{"compound": "MoCr4Al", "space_group": "F-43m, no. 216", "method": "revTPSS", "theoretical VBM–CBM gap [eV]": 0.00}
{"compound": "C22H17N", "space_group": "C2, no. 5", "system": "under an applied pressure of 1 GPa", "method": "TPSSh", "theoretical VBM–CBM gap [eV]": 3.50}
{"compound": "CuAl2-type AgIn2", "system": "ε = +1.5% along [110], all other strain components zero", "method": "DFT-HSE06", "theoretical VBM–CBM gap [eV]": 0.00, "measured": "unstrained AgIn2 (C16, I4/mcm): band gap = 0 eV (a metal, no gap)"}
{"compound": "Nb2MnPd9", "space_group": "P4/mmm, no. 123", "method": "DFT-HSE06", "theoretical VBM–CBM gap [eV]": 0.00}
{"compound": "PbGe4SiN8", "space_group": "I-4", "system": "+1.6% uniaxial strain along [001], other dimensions held", "method": "DFT-PBEsol", "theoretical VBM–CBM gap [eV]": 0.93}
{"compound": "Cs2CrClBr5", "space_group": "I4mm, no. 107", "method": "PBEsol+SOC", "theoretical VBM–CBM gap [eV]": 0.00}
{"compound": "La2Au3Al4Ge", "space_group": "P-4m2, no. 115", "system": "ε = -3% along [100], all other strain components zero", "method": "HSE12+SOC", "theoretical VBM–CBM gap [eV]": 0.00}
{"compound": "La2Pd4Pt2Ga", "space_group": "C2/m, no. 12", "method": "DFT-r2SCAN", "theoretical VBM–CBM gap [eV]": 0.00}
{"compound": "HfZrSi2O8", "space_group": "Pm", "method": "DFT-HSE06", "theoretical VBM–CBM gap [eV]": 5.97}
{"compound": "HfPt2S2Se4", "space_group": "P3m1, no. 156", "system": "under an applied pressure of 0.5 GPa", "method": "HSE12s", "theoretical VBM–CBM gap [eV]": 0.62}
{"compound": "Ta2Co3NiSi4", "space_group": "C222, no. 21", "system": "with the lattice vectors of Hf2Co3NiSi4", "method": "HISS", "theoretical VBM–CBM gap [eV]": 0.00}
{"compound": "SrTaO2", "space_group": "C2/m, no. 12", "method": "r2SCAN+rVV10", "theoretical VBM–CBM gap [eV]": 0.00}
{"compound": "Cd3HgS3Se", "space_group": "Amm2, no. 38", "method": "DFT-HSE06", "theoretical VBM–CBM gap [eV]": 1.36}
{"compound": "Cr4Mg2CAs", "space_group": "P-3m1, no. 164", "method": "DFT-HSE06", "theoretical VBM–CBM gap [eV]": 0.00}
{"compound": "LuScTa2O8", "space_group": "P2, no. 3", "system": "under biaxial strain of -0.75% in the (100) plane", "method": "r2SCANh", "theoretical VBM–CBM gap [eV]": 5.56}
{"compound": "Ge2H12B2N2", "space_group": "P21/c, no. 14", "system": "under an applied pressure of 3 GPa", "method": "LC-ωPBE", "theoretical VBM–CBM gap [eV]": 9.72}
{"compound": "VCuTe2", "space_group": "P21/m, no. 11", "system": "90° magnetic spiral", "method": "DFT-HSE06", "theoretical VBM–CBM gap [eV]": 0.00}
{"compound": "Ca3FeRuO8", "space_group": "R3m, no. 160", "method": "DFT-HSE06", "theoretical VBM–CBM gap [eV]": 0.00}
{"compound": "ZrSn3S7Te", "space_group": "P3m1", "system": "+1.6% uniaxial strain along [1-100], other dimensions held", "method": "rev-vdW-DF2", "theoretical VBM–CBM gap [eV]": 0.00}
{"compound": "Ba2GeO4 (dibarium germanate)", "space_group": "Ama2, no. 40", "method": "DFT-r2SCAN", "theoretical VBM–CBM gap [eV]": 4.26}
{"compound": "CuPt-ordered In2AsSb", "method": "DFT-r2SCAN", "theoretical VBM–CBM gap [eV]": 0.00, "measured": "InAs0.50Sb0.50 (alloy, zinc blende, F-43m): band gap = 0.11 eV (film, 5 K, magneto-infrared transmission)"}
{"compound": "Ca3Mn2O7", "space_group": "I4/mmm", "method": "DFT-HSE06", "remark": "not the ground state", "theoretical VBM–CBM gap [eV]": 1.05, "measured": "Ca3Mn2O7 (Cmc21): band gap = 1.29 eV (polycrystal, 295 K, diffuse reflectance)"}
{"compound": "YHfFe2CGe2", "space_group": "Cm, no. 8", "system": "under an applied pressure of 5 GPa", "method": "DFT-PBEsol", "theoretical VBM–CBM gap [eV]": 0.00}
{"compound": "BaZnPb2", "space_group": "I4/mmm", "method": "DFT-HSE06", "theoretical VBM–CBM gap [eV]": 0.00}